Computed values

## orthorhombic Li2CoF4 [Imma]
r2SCAN+U results
density: 3.41 g/cm³
energy above competing phases: 20 meV/atom

## Sr2HoRuO6 [P21/c]
r2SCAN results
remark: 4f moments left out
largest atomic moment: 1.60 μB
magnetisation: 0.00 T
lead of parallel spins over the best other order: -38 meV per magnetic atom
observed: ordered moment = 6.66 μB (powder, for Ho, 10 K, neutron diffraction)

## triclinic Pb(AsF6)F [P-1]
r2SCAN+rVV10 results
magnetic moment: 0.00 μB/atom

## tetragonal Cs7V2F11 [I4/mmm], bands: r2scan
r2SCAN results
width W of the frontier d bands: 0.96 eV
strongest hopping in the frontier d bands: 0.115 eV
spread of the frontier d orbitals' levels: 0.04 eV